Simulation summary

ScInN2 [R-3m, No. 166], at a pressure of 8 GPa; PBEsol; lattice constant a: 3.213 Å; lattice constant c: 15.36 Å; density: 6.813 g/cm³; mean distance to the nearest neighbour: 2.236 Å; shortest distance from In to its first shell of neighbours: 2.292 Å; longest distance from In to its first shell of neighbours: 2.292 Å
TiMoN2 [Cc, No. 9], +1.5% isotropic strain within the (100) plane; r²SCAN; lattice constant a: 5.672 Å; lattice constant b: 10.17 Å; lattice constant c: 5.595 Å; density: 7.070 g/cm³; mean distance to the nearest neighbour: 2.148 Å; shortest distance from N to its first shell of neighbours: 2.124 Å
Dy3Ru4Ni3Ga4 [Immm, No. 71]; PBE; lattice constant a: 4.068 Å; lattice constant b: 9.206 Å; lattice constant c: 12.46 Å
In4PO4I [C2/m], +3% uniaxial strain along [100]; r²SCAN; lattice constant a: 13.33 Å; lattice constant b: 3.677 Å; lattice constant c: 8.264 Å; density: 5.915 g/cm³; mean distance to the nearest neighbour: 2.271 Å; shortest distance from P to its first shell of neighbours: 2.668 Å
MoWS4 [P2_1/c, No. 14], at a pressure of 5 GPa; PBE; lattice constant a: 5.869 Å; lattice constant b: 5.869 Å; lattice constant c: 5.859 Å; density: 6.717 g/cm³; mean distance to the nearest neighbour: 2.393 Å; mean distance from the Mo site to its 6 nearest neighbours: 2.425 Å
NaCoCrO4 [Pmmn, No. 59]; PBE+U; lattice constant a: 5.725 Å; lattice constant b: 11.30 Å; lattice constant c: 4.964 Å
MnGeO3 (manganese metagermanate) [R3c, No. 161], at a pressure of 2.5 GPa; r²SCAN (remark: not the ground state); lattice constant a: 5.126 Å; lattice constant c: 12.90 Å; density: 5.956 g/cm³; mean distance to the nearest neighbour: 1.914 Å; shortest distance from Ge to its first shell of neighbours: 1.874 Å; longest distance from Ge to its first shell of neighbours: 1.940 Å; vs observed: MnGeO3 (orthopyroxene, Pbca) at ambient pressure: density = 4.777 g/cm³ (calculated from lattice constants, X-ray diffraction)
NbPtSe4 [P2/m, No. 10], at a pressure of 6 GPa; PBE+D3(BJ); lattice constant a: 5.388 Å; lattice constant b: 3.556 Å; lattice constant c: 6.048 Å; density: 8.657 g/cm³; mean distance to the nearest neighbour: 2.535 Å; shortest distance from Nb to its first shell of neighbours: 2.534 Å
CdZnGe4O10 [Amm2, No. 38], -0.8% isotropic strain within the (001) plane; PBEsol; lattice constant a: 10.02 Å; lattice constant b: 3.547 Å; lattice constant c: 10.11 Å; density: 5.808 g/cm³; mean distance to the nearest neighbour: 1.884 Å; shortest distance from Zn to its first shell of neighbours: 1.948 Å
ZrCl4 (zirconium tetrachloride) [P2/c, No. 13], at a pressure of 4 GPa; r2SCAN+D3(BJ); lattice constant a: 5.955 Å; lattice constant b: 6.896 Å; lattice constant c: 5.988 Å; density: 3.335 g/cm³; mean distance to the nearest neighbour: 2.374 Å; shortest distance from Zr to its first shell of neighbours: 2.307 Å; vs observed: ZrCl4 (P2/c): a = 6.361, b = 7.407, c = 6.256 Å (X-ray diffraction, on the paper's own axes); ZrCl4 (monoclinic, P2/c) at ambient pressure: density = 2.803 g/cm³ (288 K)
β-tin nitride [P6_3/m, No. 176], +2% isotropic strain within the (0001) plane; PBEsol; lattice constant a: 9.008 Å; lattice constant c: 3.402 Å; density: 5.726 g/cm³; mean distance to the nearest neighbour: 2.046 Å; shortest distance from Sn to its first shell of neighbours: 2.045 Å; longest distance from Sn to its first shell of neighbours: 2.076 Å; vs observed: unstrained Sn3N4 (γ, spinel, Fd-3m): density = 7.42 g/cm³
LiAg2SbI6 [P4/m, No. 83]; PBE; lattice constant a: 8.308 Å; lattice constant c: 5.574 Å; density: 4.773 g/cm³; mean distance to the nearest neighbour: 3.004 Å
ε-iron monosilicide [P2_13, No. 198]; PBE; lattice constant a: 4.464 Å; density: 6.267 g/cm³; mean distance to the nearest neighbour: 2.286 Å; vs observed: a = 4.476 Å (FeSi type (B20)), density = 6.1 g/cm³
Ge2Si3 [R3m, No. 160]; PBE; lattice constant a: 3.941 Å; lattice constant c: 48.28 Å; density: 3.521 g/cm³; mean distance to the nearest neighbour: 2.398 Å
Sr2TiN2Br2 [I4/mmm, No. 139]; PBEsol; lattice constant a: 4.108 Å; lattice constant c: 16.22 Å; density: 4.986 g/cm³; mean distance to the nearest neighbour: 2.429 Å; shortest distance from N to its first shell of neighbours: 2.054 Å; longest distance from N to its first shell of neighbours: 2.054 Å
Ta5TiC6 [C2/m], -1.2% biaxial strain in the (001) plane; PBEsol; lattice constant a: 13.46 Å; lattice constant b: 3.091 Å; lattice constant c: 6.297 Å; density: 13.33 g/cm³; mean distance to the nearest neighbour: 2.170 Å; shortest distance from Ti to its first shell of neighbours: 2.168 Å
Ag3CuAl8 [C222, No. 21], -0.8% isotropic strain within the (001) plane; r²SCAN; lattice constant a: 5.092 Å; lattice constant b: 8.600 Å; lattice constant c: 9.027 Å; density: 5.066 g/cm³; mean distance to the nearest neighbour: 2.607 Å; shortest distance from Ag to its first shell of neighbours: 2.546 Å
SnGe [P3m1, No. 156]; PBE; lattice constant a: 4.382 Å; lattice constant c: 14.48 Å; density: 5.278 g/cm³; mean distance to the nearest neighbour: 2.641 Å
Ga3AlN4 [Cm, No. 8], +1% isotropic strain within the (001) plane; PBE; lattice constant a: 10.69 Å; lattice constant b: 3.223 Å; lattice constant c: 10.98 Å; density: 5.221 g/cm³; mean distance to the nearest neighbour: 1.946 Å; shortest distance from N to its first shell of neighbours: 1.912 Å
WMo3Si8 [C2/m, No. 12]; r²SCAN; lattice constant a: 8.448 Å; lattice constant b: 3.206 Å; lattice constant c: 12.40 Å; density: 7.195 g/cm³; mean distance to the nearest neighbour: 2.585 Å; β of the conventional cell: 106.8 °
inverse perovskite Sr3SnO; PBE; lattice constant a: 5.180 Å; density: 4.749 g/cm³; mean distance to the nearest neighbour: 2.805 Å; vs observed: a = 5.137 Å (300 K, synchrotron powder XRD), density = 4.78 g/cm³ (perovskite type)
CdZn2S3 [R3, No. 146], +1% isotropic strain within the (0001) plane; PBE; lattice constant a: 6.926 Å; lattice constant c: 19.37 Å; density: 4.203 g/cm³; mean distance to the nearest neighbour: 2.398 Å; shortest distance from Zn to its first shell of neighbours: 2.348 Å; longest distance from Zn to its first shell of neighbours: 2.431 Å
NbWS4 [P-3m1, No. 164], -0.75% isotropic strain within the (0001) plane; PBE+D3(BJ); lattice constant a: 3.200 Å; lattice constant c: 24.03 Å; density: 6.312 g/cm³; mean distance to the nearest neighbour: 2.429 Å; shortest distance from Nb to its first shell of neighbours: 2.442 Å; longest distance from Nb to its first shell of neighbours: 2.446 Å
Cu2GaAlO4 [P2/m, No. 10]; PBE; lattice constant a: 5.124 Å; lattice constant b: 2.949 Å; lattice constant c: 5.990 Å; density: 5.507 g/cm³; mean distance to the nearest neighbour: 1.900 Å; β of the conventional cell: 106.5 °
Cs4Ni3ZnF12 [R-3m, No. 166]; PBE+U; lattice constant a: 6.188 Å; lattice constant c: 29.90 Å
HfTi5C3N3 [Cm, No. 8], +1.2% isotropic strain within the (100) plane; r²SCAN; lattice constant a: 13.34 Å; lattice constant b: 3.102 Å; lattice constant c: 6.217 Å; density: 6.581 g/cm³; mean distance to the nearest neighbour: 2.124 Å; shortest distance from N to its first shell of neighbours: 2.101 Å
Sr3HfTi2O9 [P-3m1, No. 164], +3% isotropic strain within the (0001) plane; PBEsol; lattice constant a: 5.767 Å; lattice constant c: 6.733 Å; density: 5.832 g/cm³; mean distance to the nearest neighbour: 2.140 Å; shortest distance from Ti to its first shell of neighbours: 1.966 Å; longest distance from Ti to its first shell of neighbours: 1.992 Å
PbTiSb2 [R3m]; PBE; lattice constant a: 4.633 Å; lattice constant c: 23.66 Å; density: 5.648 g/cm³; mean distance to the nearest neighbour: 2.751 Å; shortest distance from Sb to its first shell of neighbours: 2.615 Å; longest distance from Sb to its first shell of neighbours: 2.739 Å
Cu2CdSnO4 [C2/m, No. 12], +2% isotropic strain within the (001) plane; PBEsol; lattice constant a: 12.00 Å; lattice constant b: 3.324 Å; lattice constant c: 5.825 Å; density: 6.186 g/cm³; mean distance to the nearest neighbour: 1.929 Å; shortest distance from O to its first shell of neighbours: 1.846 Å
InCuOTe [Pmm2], at 2 GPa; PBEsol; lattice constant a: 3.811 Å; lattice constant b: 3.979 Å; lattice constant c: 5.232 Å; density: 6.739 g/cm³; mean distance to the nearest neighbour: 2.216 Å; shortest distance from Te to its first shell of neighbours: 2.515 Å
BaS2 [C2/c], +1% biaxial strain in the (001) plane; PBEsol; lattice constant a: 9.194 Å; lattice constant b: 4.744 Å; lattice constant c: 8.913 Å; density: 3.910 g/cm³; mean distance to the nearest neighbour: 2.447 Å; shortest distance from Ba to its first shell of neighbours: 3.113 Å; vs observed: BaS2 (C2/c): a = 9.299, b = 4.736, c = 8.993 Å (diffraction, on the paper's own axes); unstrained BaS2 (YbS2 type, C2/c): density = 3.84 g/cm³ (single crystal, X-ray density, X-ray diffraction)
AlBN2 [P-3m1, No. 164], at a pressure of 3 GPa; PBE+D3(BJ); lattice constant a: 2.857 Å; lattice constant c: 12.67 Å; density: 2.440 g/cm³; mean distance to the nearest neighbour: 1.650 Å; shortest distance from Al to its first shell of neighbours: 1.650 Å; longest distance from Al to its first shell of neighbours: 1.650 Å